| Formula | Symmetry | Case | Method | Remark | Result | lab value |
|---|---|---|---|---|---|---|
| Sr2ZrTiO6 | P4/mmm | at 15 GPa | rigid-ion Morse (force field) | - | average volume per atom 12.3 A^3/atom | - |
| HgZnS2 | P3m1 | at 1 GPa | DFT-PBEsol | - | electron band mass 0.07 m_e | - |
| Mg2ZnP2 | I4/mmm | - | DFT-PBEsol | - | E_f -0.32 eV/atom | - |
| Rb5AgSe3 | P-62m | - | r²SCAN+D3(BJ) | - | calculated energy band gap 1.20 eV | - |
| K2Te3 | Pnma | +2.25% biaxial strain in the (001) plane | DFT-HSE06 | doubtful: the k-points may have missed a band edge, or a crossing of bands | calculated direct band gap 1.617 eV | - |
| HgCd2S2Se | P3m1 | - | SevenNet-l3i5 (machine-learned potential) | - | average volume per atom 27.7 A^3/atom | - |
| 2H-WSe2 | P63/mmc | - | PET-OMat-S+D3(BJ) (machine-learned potential) | - | average volume per atom 20.0 A^3/atom | volume = 20.15 Å³/atom (diffraction) |
| Al3Ga | C2/m | +1.5% biaxial strain parallel to (001) | DFT-PBE | - | distance from aluminum to the furthest atom in its first coordination sphere 2.980 Å; strain perpendicular to the (001) plane -1.255 % | - |
| SnSi3O8 | P-4m2 | - | SevenNet-0 (machine-learned potential) | - | E_f -2.41 eV/atom | - |
| ZnTe | P6422 | - | Stillinger-Weber (force field) | doubtful: it relaxed to a cell whose proportions differ from the given one's by over 8% | K0 66 GPa | ZnTe (cubic ZnS type, F-43m): bulk modulus = 51 GPa (mean cation polyhedral modulus, equals crystal's by symmetry) |
| BiAsO4 | I41/a | - | DFT-PBEsol | - | theoretical density 7.607 g/cm^3; mean nearest-neighbor separation 1.839 Å; lattice parameter a 5.107 Å; c lattice constant 11.65 Å; mean Bi-site bond distance (CN = 8) 2.450 Å | density = 7.64 g/cm³ (tetrarooseveltite, scheelite type, from X-ray cell), a = 5.08, c = 11.7 Å (tetragonal) |
| SnPbGe2 | P-4m2 | -1% uniaxial strain along [001] | DFT-PBEsol | - | average lateral strain 0.339 % | - |